formula, symmetry, functional, remark, result, expt.
monoclinic TiGeTe6, C2/m, r²SCAN+rVV10, -, "hole effective mass in the heaviest direction 5.05 mₑ; energy separation between the highest and second-highest valence bands at the VBM k-point 0.37 eV; minimum interband spacing to the next-higher band over near-edge electron states 0.30 eV; minimum splitting between the top two valence bands near the VBM 0.16 eV; m*_max (electrons and holes, all directions) 5.05 mₑ", -
orthorhombic CrAlMgO4, Imma, r²SCAN+U, or more, hole effective mass in the heaviest direction 50 mₑ, -
zinc-blende copper(I) iodide, -, r²SCAN+rVV10, -, hole effective mass in the heaviest direction 0.79 mₑ; energy separation between the highest and second-highest valence bands at the VBM k-point 0.00 eV; minimum interband spacing to the next-higher band over near-edge electron states 3.34 eV; minimum splitting between the top two valence bands near the VBM 0.00 eV; heavier-carrier mean m* 0.79 mₑ, "hole mass 1.4 m_e (from emission band temperature shift, exciton-electron collision emission)"
Na2Sn2O3, I213, r2SCAN meta-GGA, -, hole effective mass in the heaviest direction 0.11 mₑ; energy separation between the highest and second-highest valence bands at the VBM k-point 3.00 eV; minimum interband spacing to the next-higher band over near-edge electron states 0.10 eV; minimum splitting between the top two valence bands near the VBM 3.00 eV; heavier-carrier mean m* 0.46 mₑ, -
rhombohedral AlS (aluminum monosulfide), R3m, r²SCAN+rVV10, -, hole effective mass in the heaviest direction 5.27 mₑ; energy separation between the highest and second-highest valence bands at the VBM k-point 1.76 eV; minimum interband spacing to the next-higher band over near-edge electron states 1.56 eV; minimum splitting between the top two valence bands near the VBM 1.68 eV, -
YSeI, Pmmn, DFT (PBE), -, hole effective mass in the heaviest direction 17.43 mₑ; density of states effective mass of holes mdh 1.21 mₑ; energy separation between the highest and second-highest valence bands at the VBM k-point 0.08 eV; minimum splitting between the top two valence bands near the VBM 0.02 eV; electron DOS effective mass m*_DOS (limited) 1.28 mₑ, -
cubic In2PbS4, Fd-3m, r²SCAN+rVV10, -, hole effective mass in the heaviest direction 0.76 mₑ; energy separation between the highest and second-highest valence bands at the VBM k-point 0.20 eV; minimum interband spacing to the next-higher band over near-edge electron states 0.00 eV; minimum splitting between the top two valence bands near the VBM 0.00 eV; heavier-carrier mean m* 0.76 mₑ, -
triclinic HgPSe2S, P-1, r²SCAN+rVV10, -, hole effective mass in the heaviest direction 1.58 mₑ; density of states effective mass of holes mdh 0.88 mₑ; energy separation between the highest and second-highest valence bands at the VBM k-point 0.57 eV; minimum splitting between the top two valence bands near the VBM 0.44 eV, -
Ag3GaTe2I2, P-4m2, r²SCAN+rVV10, -, hole effective mass in the heaviest direction 1.35 mₑ; energy separation between the highest and second-highest valence bands at the VBM k-point 0.00 eV; minimum interband spacing to the next-higher band over near-edge electron states 1.31 eV; minimum splitting between the top two valence bands near the VBM 0.00 eV, -
trigonal In3Se3Br, P3m1, r²SCAN+rVV10, -, hole effective mass in the heaviest direction 2.64 mₑ; energy separation between the highest and second-highest valence bands at the VBM k-point 0.75 eV; minimum interband spacing to the next-higher band over near-edge electron states 0.96 eV; minimum splitting between the top two valence bands near the VBM 0.61 eV; avg. intralayer electron eff. mass 0.16 mₑ, -
Cr4Se3S3, R3, r2SCAN meta-GGA, -, hole effective mass in the heaviest direction 0.94 mₑ; energy separation between the highest and second-highest valence bands at the VBM k-point 0.10 eV; minimum interband spacing to the next-higher band over near-edge electron states 0.00 eV; minimum splitting between the top two valence bands near the VBM 0.06 eV, -
LiCuZrI6, P3, r²SCAN+D4, or more, hole effective mass in the heaviest direction 50 mₑ, -
KCrHfS4, P2/m, r2SCAN meta-GGA, or more, hole effective mass in the heaviest direction 50 mₑ, -
orthorhombic Ag3P16I3, Pmn2_1, r2SCAN meta-GGA, -, hole effective mass in the heaviest direction 22.83 mₑ; energy separation between the highest and second-highest valence bands at the VBM k-point 0.63 eV; minimum interband spacing to the next-higher band over near-edge electron states 0.25 eV; minimum splitting between the top two valence bands near the VBM 0.05 eV; splitting between the spin-up and spin-down conduction band minima 0.00 eV; abs(Ev↑ − Ev↓) 0.00 eV, -
AuBr, P42/ncm, r2SCAN meta-GGA, -, hole effective mass in the heaviest direction 17.94 mₑ; energy separation between the highest and second-highest valence bands at the VBM k-point 0.00 eV; minimum interband spacing to the next-higher band over near-edge electron states 0.89 eV; minimum splitting between the top two valence bands near the VBM 0.00 eV; mean intralayer effective mass of holes with the r²SCAN functional 0.45 mₑ, -
hexagonal molybdenum ditelluride, -, r2SCAN meta-GGA, -, hole effective mass in the heaviest direction 1.90 mₑ; energy separation between the highest and second-highest valence bands at the VBM k-point 0.44 eV; minimum interband spacing to the next-higher band over near-edge electron states 0.46 eV; minimum splitting between the top two valence bands near the VBM 0.02 eV; average in-plane electron effective mass (r2SCAN) 0.55 mₑ, -
tetragonal SnSiO4, I4_1/amd, r2SCAN meta-GGA, -, hole effective mass in the heaviest direction 5.89 mₑ; energy separation between the highest and second-highest valence bands at the VBM k-point 0.34 eV; minimum interband spacing to the next-higher band over near-edge electron states 1.94 eV; minimum splitting between the top two valence bands near the VBM 0.26 eV, -
tetragonal Cd4P2Se, P4_2/nmc, r2SCAN meta-GGA, -, hole effective mass in the heaviest direction 0.61 mₑ; energy separation between the highest and second-highest valence bands at the VBM k-point 0.08 eV; minimum interband spacing to the next-higher band over near-edge electron states 1.05 eV; minimum splitting between the top two valence bands near the VBM 0.00 eV; heavier-carrier mean m* 0.55 mₑ, -
hexagonal BaO (barium oxide), P6_3/mmc, r2SCAN meta-GGA, -, hole effective mass in the heaviest direction 1.69 mₑ; energy separation between the highest and second-highest valence bands at the VBM k-point 0.53 eV; minimum interband spacing to the next-higher band over near-edge electron states 2.47 eV; minimum splitting between the top two valence bands near the VBM 0.16 eV, -
hexagonal CuMn2Li4As3, P6_3/mmc, r2SCAN meta-GGA, or more, hole effective mass in the heaviest direction 50 mₑ, -
monoclinic Ga5Sc3O12, P2_1, r2SCAN meta-GGA, -, hole effective mass in the heaviest direction 26.5 mₑ; energy separation between the highest and second-highest valence bands at the VBM k-point 0.05 eV; minimum interband spacing to the next-higher band over near-edge electron states 1.18 eV; minimum splitting between the top two valence bands near the VBM 0.00 eV; splitting between the spin-up and spin-down conduction band minima 0.00 eV; abs(Ev↑ − Ev↓) 0.00 eV, -
PtSnSe, Pca21, r2SCAN meta-GGA, -, hole effective mass in the heaviest direction 0.62 mₑ; energy separation between the highest and second-highest valence bands at the VBM k-point 0.73 eV; minimum interband spacing to the next-higher band over near-edge electron states 0.25 eV; minimum splitting between the top two valence bands near the VBM 0.25 eV; heavier-carrier mean m* 0.38 mₑ, -
monoclinic LiSi2P3, Cc, r2SCAN meta-GGA, -, hole effective mass in the heaviest direction 2.80 mₑ; energy separation between the highest and second-highest valence bands at the VBM k-point 0.27 eV; minimum interband spacing to the next-higher band over near-edge electron states 1.00 eV; minimum splitting between the top two valence bands near the VBM 0.18 eV; splitting between the spin-up and spin-down conduction band minima 0.00 eV; abs(Ev↑ − Ev↓) 0.00 eV, -
rhombohedral CdLaKO3, R3m, r2SCAN meta-GGA, -, hole effective mass in the heaviest direction 25.02 mₑ; energy separation between the highest and second-highest valence bands at the VBM k-point 0.00 eV; minimum interband spacing to the next-higher band over near-edge electron states 3.24 eV; minimum splitting between the top two valence bands near the VBM 0.00 eV, -
IrSCl, Pmmn, r²SCAN+rVV10, -, hole effective mass in the heaviest direction 1.72 mₑ; energy separation between the highest and second-highest valence bands at the VBM k-point 0.98 eV; minimum interband spacing to the next-higher band over near-edge electron states 0.05 eV; minimum splitting between the top two valence bands near the VBM 0.76 eV; avg. intralayer electron eff. mass 0.13 mₑ, -
Tl3OBr, Pmma, r²SCAN+rVV10, -, hole effective mass in the heaviest direction 0.58 mₑ; energy separation between the highest and second-highest valence bands at the VBM k-point 1.28 eV; minimum interband spacing to the next-higher band over near-edge electron states 0.86 eV; minimum splitting between the top two valence bands near the VBM 1.06 eV; splitting between the spin-up and spin-down conduction band minima 0.00 eV; abs(Ev↑ − Ev↓) 0.00 eV, -
tetragonal Sn7HfBa8O24, I4/mmm, r2SCAN meta-GGA, -, hole effective mass in the heaviest direction 2.00 mₑ; energy separation between the highest and second-highest valence bands at the VBM k-point 0.00 eV; minimum interband spacing to the next-higher band over near-edge electron states 2.76 eV; minimum splitting between the top two valence bands near the VBM 0.00 eV; splitting between the spin-up and spin-down conduction band minima 0.00 eV; abs(Ev↑ − Ev↓) 0.00 eV, -
half-Heusler BiNiY, -, r²SCAN+rVV10, -, hole effective mass in the heaviest direction 0.28 mₑ; energy separation between the highest and second-highest valence bands at the VBM k-point 0.00 eV; minimum interband spacing to the next-higher band over near-edge electron states 2.07 eV; minimum splitting between the top two valence bands near the VBM 0.00 eV; heavier-carrier mean m* 0.62 mₑ; contrast in directionality between electrons and holes 1.0, "hole mass 0.4 m_e (powder, 300 K, density-of-states mass from Seebeck and Hall data)"
orthorhombic AlHg2Li2P3, Imm2, r2SCAN meta-GGA, -, hole effective mass in the heaviest direction 1.96 mₑ; energy separation between the highest and second-highest valence bands at the VBM k-point 0.18 eV; minimum interband spacing to the next-higher band over near-edge electron states 1.26 eV; minimum splitting between the top two valence bands near the VBM 0.11 eV; heavier-carrier mean m* 0.29 mₑ, -
rhombohedral NaInO2 (sodium indate), R-3m, r2SCAN meta-GGA, -, hole effective mass in the heaviest direction 14.818 mₑ; energy separation between the highest and second-highest valence bands at the VBM k-point 0.00 eV, -
wurtzite-stannite CdCu2SiSe4, -, r2SCAN meta-GGA, -, hole effective mass in the heaviest direction 1.94 mₑ; energy separation between the highest and second-highest valence bands at the VBM k-point 0.13 eV; minimum interband spacing to the next-higher band over near-edge electron states 0.70 eV; minimum splitting between the top two valence bands near the VBM 0.04 eV; splitting between the spin-up and spin-down conduction band minima 0.00 eV; abs(Ev↑ − Ev↓) 0.00 eV, -
monoclinic Ba2PbB2O6, C2/m, r2SCAN meta-GGA, -, hole effective mass in the heaviest direction 17.07 mₑ; energy separation between the highest and second-highest valence bands at the VBM k-point 1.19 eV; minimum interband spacing to the next-higher band over near-edge electron states 0.93 eV; minimum splitting between the top two valence bands near the VBM 1.01 eV, -